DFT results

Within r²SCAN, Ba1 Na2 O4 Sn1 (P-6m2, #187) is found to have a calculated E_g of 0.00 eV.
Within r²SCAN, As1 Nb2 O10 Ta1 (Pm, #6) is found to have a calculated E_g of 0.69 eV.
Ga1 N4 Sc1 Y2 (R-3m, #166) (on the lattice of Y2ScInN4) was studied in PBE0, where its calculated E_g equals 2.32 eV.
Within GGA-PBEsol, 8H-SiC (-1.5% biaxial strain in the (10-10) plane) is found to have a calculated E_g of 1.53 eV. In the lab, unstrained SiC (8H, P63mc) shows a band gap of 2.86 eV (indirect, exciton gap).
Within LDA, Ge1 Si1 Ti1 V1 (Pm, #6) (+1.6% biaxial strain in the (010) plane, other dimensions held) is found to have a calculated E_g of 0.00 eV.
Sb (Pm-3m) (at 1.5 GPa) was studied in PW91, where its calculated E_g equals 0.00 eV. In experiments on Sb (amorphous) at ambient pressure, the band gap is 0.1 eV.
Within rev-vdW-DF2, Mo1 Re1 S1 Te3 (P3m1, #156) is found to have a calculated E_g of 0.00 eV.
Within vdW-DF-cx, Pt1 S6 Sn1 Ta1 (P3m1, #156) (at 2 GPa) is found to have a calculated E_g of 0.00 eV.
Within revPBE, Al2 As1 Ga2 P3 (Amm2, #38) is found to have a calculated E_g of 1.46 eV.
Bi2 Sb4 Te9 (P-3m1, #164) (-3% biaxial strain in the (0001) plane) was studied in PBE+D3(BJ), where its calculated E_g equals 0.00 eV.
Rb3BiCl6 (Fm-3m) was studied in GGA-PBEsol, where its calculated E_g equals 3.89 eV.
trigonal Se (+1.6% biaxial strain in the (10-10) plane) was studied in PBEsol+D3(BJ), where its calculated E_g equals 0.00 eV. In the lab, unstrained Se (P3121) shows a band gap of 1.85 eV.
O5 Se2 Zn1 (Pbcn, #60) was studied in RPBE, where its calculated E_g equals 2.99 eV.
Within HSE06@PBE, β-Si3N4 (+0.5% biaxial strain in the (0001) plane) is found to have a calculated E_g of 5.87 eV. Experimentally, unstrained Si3N4 (cubic spinel, Fd-3m) has a band gap of 4.8 eV (powder, soft X-ray absorption and emission spectroscopy).
WN (P63mc) (on the lattice of NbN) was studied in r²SCAN, where its calculated E_g equals 0.00 eV.
Within HSE06@PBE, Li2 Nb1 O6 Ta1 (C2, #5) is found to have a calculated E_g of 5.74 eV.
Hf1 O4 Si1 (Pmma, #51) was studied in HSE, where its calculated E_g equals 5.79 eV. In the lab, Hf1 O4 Si1 (amorphous) shows a band gap of 6.0 eV.
A sheet of In3GaSe3S (+0.75% biaxial strain in its plane) was studied in HSE06@PBE, where its calculated E_g equals 2.33 eV.
Hf1 Se2 (P4_2/nmc, #137) was studied in GGA-PBEsol (remark: doubtful: the gap is so narrow that the bands may be crossed or inverted), where its calculated E_g equals 0.06 eV. When Hf1 Se2 (CdI2 type, P-3m1) is measured, the band gap is 1.13 eV (indirect, optical absorption).
Within r²SCAN, Bi2 Ge1 S2 Te2 (Imm2, #44) (at 1.5 GPa) is found to have a calculated E_g of 0.00 eV.
Within LDA, Co4Ge7Si (C2) (-1.5% uniaxial strain along [100]) is found to have a calculated E_g of 0.00 eV.
Br1 P1 Zn2 (R3m, #160) (on the lattice of Zn2AsBr) was studied in HSEsol, where its calculated E_g equals 0.75 eV.
Al1 B3 N4 (Pmm2, #25) (at 1.5 GPa) was studied in HSE, where its calculated E_g equals 4.13 eV.
Within optB86b-vdW, CoCuSn8 (C222) (on the lattice of CoAuSn8) is found to have a calculated E_g of 0.00 eV.
Nb2 Ru9 Ta1 (P-3m1, #164) was studied in GGA-PBEsol, where its calculated E_g equals 0.00 eV.
cubic GeTe (Fm-3m) was studied in HSE06@PBE, where its calculated E_g equals 0.60 eV. In the lab, GeTe (R3m) shows an optical gap of 0.5 eV.
Within PBE+D3(BJ), TiPtSe4 (P2/m) (at 2 GPa) is found to have a calculated E_g of 0.00 eV.
Within PW91, Au1 Ni5 Zn6 (Pmmm, #47) is found to have a calculated E_g of 0.00 eV.
C5 Nb1 V2 W2 (R-3m, #166) (at 10 GPa) was studied in MS2, where its calculated E_g equals 0.00 eV.
Within PBE0@PBE, a nanosheet of Ge1 S1 is found to have a calculated E_g of 3.12 eV.
Ge2 Nb1 O8 Zr1 (Pmm2, #25) was studied in PBE+D3(BJ), where its calculated E_g equals 0.00 eV.
Within PBE+D3(BJ), Nb1 Se4 W1 (P-6m2, #187) (+3.6% biaxial strain in the (0001) plane) is found to have a calculated E_g of 0.00 eV.